Simulation summary

Calculations on Pt2Al3 [P-3m1] with WC yield a density of states within about 0.2 eV of the Fermi level of 0.174 states/eV per atom.

Calculations on W3Mo5N8 [Cm] with PET-OMat-S (machine-learned potential) yield a volume of 10 Å³ per atom.

Calculations on corundum-type Ga2O3 (-2.4% axial strain in the [11-20] direction) with GFN1-xTB (tight binding) yield a volume of 10 Å³ per atom. As measured, unstrained Ga2O3 (C2/m) has a volume of 10.44 Å³/atom (273 K, diffraction).

With GGA-PBE, we obtain for NiPtGeSi [Pmn2_1] (remark: doubtful: it includes the strain energy of another functional's geometry) a formation energy of -0.5 eV per atom.

With GGA-PBEsol, we obtain for orthorhombic BaTiO3 (-1.6% (001) biaxial strain) a lowest optical phonon at the zone centre (negative if imaginary) of 158.5 cm⁻¹, a mean electronic relative permittivity of 6.059 and a long-wavelength refractive index (mean over directions) of 2.462. When unstrained BaTiO3 (P4mm) is measured, the electronic permittivity is 5.4. When unstrained BaTiO3 (orthorhombic, Amm2) is measured, the refractive index is 2.395 (at 589 nm, least principal value).

With HSE06@PBE, we obtain for BeHgZn2Te4 [Pm] a calculated band gap of 1.7 eV.

Calculations on zinc-blende CdS [F-43m] with r²SCAN (remark: doubtful: it includes the strain energy of another functional's geometry) yield a formation energy of -0.8 eV per atom. When CdS (F-43m) is measured, the formation enthalpy is -148 kJ/mol (give or take 0.022, at 298 K, by oxide melt solution calorimetry).

With GGA-PBE, we obtain for TlSe [P6_3/mmc] (-0.5% (0001) biaxial strain) a volume of 34 Å³ per atom. As measured, unstrained TlSe (I4/mcm) has a volume of 28.02 Å³/atom (diffraction).

With GGA-PBEsol, we obtain for HfMoNi [Imma] a volume of 15 Å³ per atom.

Calculations on In [I4/mmm] with GGA-PBEsol yield a bulk modulus of 43 GPa. In the lab, In (I4/mmm) shows a bulk modulus of 39.3 GPa (298 K).

Calculations on RbWP2F [P4/mmm] with PET-MAD-S 1.6 (machine-learned potential) yield a volume of 20 Å³ per atom.

Calculations on WMo3N4 [C2/m] with PET-OMat-S (machine-learned potential) yield a bulk modulus of 347 GPa.

Calculations on a sheet of Ge4NH4I with revPBE (remark: doubtful: it includes the strain energy of another functional's geometry) yield a formation energy of 0.3 eV per atom.

Calculations on GaAlN2 [P4/mmm] (-3% axial strain in the [001] direction) with PET-OMAD-S (machine-learned potential) yield an energy relative to the unstrained cell of 7.533 meV/atom and a uniaxial stress, positive in tension of -9.604 GPa.

With GGA-PBEsol, we obtain for Ti2CGe MAX phase [P63/mmc] (-2.25% uniaxial strain along [0001], other dimensions held) (remark: doubtful) a density of states at the Fermi level of 0.385 states/eV per atom.

With GFN1-xTB (tight binding), we obtain for Ge5Si [P-3m1] (-1% (0001) biaxial strain) (remark: without LO-TO splitting) a highest zone-center phonon frequency of 326 cm⁻¹.